compound	symmetry	system	method	remark	result	measured
AlBN2	P3m1	-	PET-OMAD-S (machine-learned potential)	-	volume 8.2 Å³ per atom	-
tetragonal TaSiAs	P4/nmm, tetragonal	(100) facet, film 8.8 angstroms in thickness	PBE	-	surface energy 1.87 J/m²	-
rhombohedral CdZn₄S₄Te	R3m, rhombohedral	-	PBE	without LO-TO splitting	top optical phonon 320 cm⁻¹	-
MgCdZn2S4	Cm	(010) surface, 3.9 Å film	r2SCAN	-	electron affinity 3.13 eV	-
NiAs-type NiSe	-	(101̄0) facet, film 6.3 angstroms in thickness	PBEsol	-	work function 4.99 eV	-
rhombohedral GaAl₅N₆	R3, rhombohedral	neutral hydrogen interstitial defect, 48-atom simulation cell	HSE06@PBE	-	computed widest gap near the Fermi level 3.380 eV; computed gap between filled and empty levels 1.092 eV; net spin moment of the cell 0.997 μB; largest spin moment on one atom 0.200 μB	-
trigonal Ga₂TeSe	P3m1, trigonal	-	HSE06@PBE	-	computed band gap 0.92 eV	GaTe0.5Se0.5 (alloy, monoclinic, C2/m): band gap 1.8 eV (nanostructure, photoluminescence)
orthorhombic GaAl₂As₃	Imm2, orthorhombic	-	PBE	-	computed widest gap near the Fermi level 1.393 eV; computed gap between filled and empty levels 1.393 eV	-
gamma-LiBO₂	-	(110) facet, film 8.9 angstroms in thickness	PBEsol+D3	-	electron affinity 0.56 eV	-
gamma-TiCu	P4/nmm	(001) surface, 11.8 Å film	LDA	-	density of states within about 0.2 eV of the Fermi level 1.137 states/eV per atom	-
tetragonal Hf₄Ti₂SiGeO₁₆	P4̄m2, tetragonal	neutral oxygen monovacancy (site 2 of 4), 24 atoms per supercell, pure elements as reference	r2SCAN	-	defect formation energy 6.50 eV	-
tetragonal NiSb₂O₄	P4₂/mbc, tetragonal	germanium-for-antimony substitution, 1 out of 8	PBEsol	not the ground state	lattice constant c 5.929 Å; mean distance from the doped site to its 3 nearest neighbours 1.922 Å; change in volume per atom -2.532 %	-